Calculated properties

At the r2SCAN level, Zn$_{4}$Al$_{3}$GaP$_{4}$O$_{4}$ (space group P1) shows a static dielectric constant of 11.8. At the PBEsol level, In$_{3}$Al$_{4}$P$_{7}$ (indium aluminum phosphide) (space group R3m) (+3.6% uniaxial strain along [1-100]) shows a static dielectric constant of 12.0. According to PBEsol, chalcopyrite CuBS$_{2}$ (-1% uniaxial strain along [110]) has a static dielectric constant of 9.7. According to PBEsol, Mg$_{2}$ScTaO$_{6}$ (magnesium scandium tantalum oxide) (space group R3) (+0.75% biaxial strain in the (0001) plane) has a static dielectric constant of 19.7. According to PBEsol, CsVN$_{2}$ (cesium vanadium nitride) (space group Fd-3m) (remark: doubtful) has a static dielectric constant of 53.8. According to PBEsol, Rb2CaCl2I2 (space group I4/mmm) (at 4.5 GPa) has a static dielectric constant of 6.2. According to r2SCAN, rhombohedral double perovskite Ba$_{2}$BiTaO$_{6}$ (remark: doubtful: two programs disagree under PBEsol) has a static dielectric constant of 115.2. At the PBEsol level, Sb3GaS3Se3 (space group R3) (remark: doubtful) shows a static dielectric constant of 47.8. According to PBEsol, KYTe$_{2}$ (potassium yttrium telluride) (space group R-3m) has a static dielectric constant of 13.2. According to PBEsol, CdScAsSe (space group R3m) (remark: doubtful: it relaxed to a cell whose proportions differ from the given one's by over 8%) has a static dielectric constant of 12.5. According to r2SCAN, 2H-CuAlO2 (space group P63/mmc) has a static dielectric constant of 9.0. In experiments on CuAlO2 (R-3m), the static permittivity is 9.3 (single crystal, in the basal plane, infrared reflectance and fringe fit). At the r2SCAN level, yttrium oxyorthogermanate (space group Cmc2$_{1}$) (-1% biaxial strain in the (001) plane) shows a static dielectric constant of 13.3.